Calculated properties

Within GGA-PBEsol, NbTaHfC₃(110) [I4mm] (slab thickness = 4.5 Å) is found to have a surface energy γ of 1.99 J/m2.
Sn substituting for Bi in GeBi2Te4 [R-3m] (1 in 8) was studied in rev-vdW-DF2, where its energy of substitution equals 0.08 eV.
Measurements on CdTe (P63mc) find a band gap of 1.47 eV (film, UV-Vis absorption). wurtzite cadmium telluride(101̄0) [P6₃mc] (slab thickness = 7.9 Å) was studied in DFT-LDA, where its calculated lowest direct band-gap energy E_dir equals 1.335 eV.
In experiments on SrFe2As2 (I4/mmm), a = 3.92, c = 12.36 Å (tetragonal, 298 K) and the density is 6.098 g/cm³ (ThCr2Si2 type, single crystal, 250 K, single-crystal x-ray diffraction). Sr-122 (SrFe₂As₂) [I4/mmm] was studied in GGA-PBE (remark: doubtful), where its a equals 3.973 Å, its unit-cell edge length c equals 11.66 Å, its ρ_calc equals 6.300 g/cc, its ⟨dNN⟩ equals 2.517 Å and its minimum distance between any two atoms equals 2.324 Å.
ordered PdAs₀.₅P₁.₅ [P1] was studied in PET-OMat-S (machine-learned potential), where its incompressibility equals 100 GPa.
As measured, HfO2 (phase not stated) has a formation enthalpy of -266 kcal/mol (298 K). t-hafnia was studied in r²SCAN (remark: doubtful: it includes the strain energy of another functional's geometry), where its enthalpy of formation equals -3.87 eV per atom.
Within WC, a (100) thin film of vanadium dioxide (VO₂) (film thickness ~11 Å) is found to have a work function φ of 5.73 eV.
Na4HF3 [Pm-3m] was studied in r2SCAN+D3(BJ), where its enthalpy of formation equals -2.31 eV per atom.
Within GGA-PBE, Zr₂HfCN₂(001) [Immm] (slab thickness = 9.8 Å) is found to have a surface energy γ of 2.28 J/m2.
ordered In₀.₅Al₀.₅As₀.₅Sb₀.₅ [Pmm2] was studied in GGA-PBE, where its a equals 4.354 Å, its cell length b equals 4.400 Å and its unit-cell edge length c equals 6.191 Å.
ordered Ga₀.₅Al₀.₅As₀.₂₅P₀.₇₅ [Fmm2] was studied in GFN1-xTB (tight binding), where its atomic volume equals 22.0 Å³ per atom.
The (110) surface of CoNiGeSi [Pmm2] (8.9 Å film) was studied in PET-OMat-S (machine-learned potential) (remark: doubtful), where its surface energy γ equals 0.95 J/m2.
GeSb₂Se₄ [R3m] was studied in DFT-LDA (remark: doubtful: the gap is so narrow that the bands may be crossed or inverted), where its calculated energy gap equals 0.12 eV.
Within GGA-PBEsol, Pd₂Co₃(110) [I4/mmm] (slab thickness = 5.5 Å) is found to have a ⟨dNN⟩ of 2.447 Å, a separation of the film's two opposite outermost atomic planes of 3.838 Å and a minimum distance between any two atoms of 2.291 Å.
Within GGA-PBEsol, NbTiZr₂Ba₄O₁₂ [I4/mmm] (remark: doubtful: it includes the strain energy of another functional's geometry) is found to have an enthalpy of formation of -3.23 eV per atom.
An ultrathin sheet of Sc₃BiSeTe₅ [Cm] (number of layers: 1) was studied in PET-OMAD-S+D3(BJ) (machine-learned potential), where its cleavage energy equals 0.77 J/m2.
Within PET-OMAD-S (machine-learned potential), Zn substituting for Si in Ni₃CoSi₈ [Pm3̄m] (substitution level 1/16) is found to have an energy of substitution of 0.19 eV.
Experimentally, undoped KTa0.5Nb0.5O3 (alloy) has a band gap of 3.6 eV. Within mBJ, a neutral Nb-on-Ta antisite in K2TaNbO6 [P4/mmm] (40-atom cell) is found to have a calculated largest energy gap near the Fermi level of 2.426 eV and a calculated HOMO-LUMO energy gap ΔEHL of 2.426 eV.
Mg₂AsI(112̄0) [R3m] (slab thickness = 6.6 Å) was studied in HSE (remark: doubtful: the cell's symmetry or starting geometry may have kept it from a lower structure), where its E_vac − E_CBM equals 3.34 eV.
A neutral Cd-on-Cr antisite in spinel CdCr2Se4 [Fd-3m] (28-atom cell, from the pure elements) was studied in GGA-PBEsol, where its formation enthalpy equals 0.99 eV.
NaCl-type holmium bismuthide(001) (slab thickness = 6.3 Å) was studied in GGA-PBEsol, where its surface energy γ equals 0.57 J/m2.
Within r²SCAN, Zn₂BeS₂Te(010) [Imm2] (slab thickness = 3.9 Å) is found to have a calculated lowest direct band-gap energy E_dir of 2.378 eV.
Sb substituting for Ge (site 2 of 2) in ordered Ge₂.₅Si₀.₅N₄ [I4̄] (substitution level 1/10) was studied in GGA-PBE, where its energy of substitution equals 3.38 eV.
Within DFT-LDA, Br substituting for Se in HfSSe [P3m1] (substitution level 1/9) is found to have a calculated largest energy gap near the Fermi level of 0.732 eV and a calculated HOMO-LUMO energy gap ΔEHL of 0.000 eV.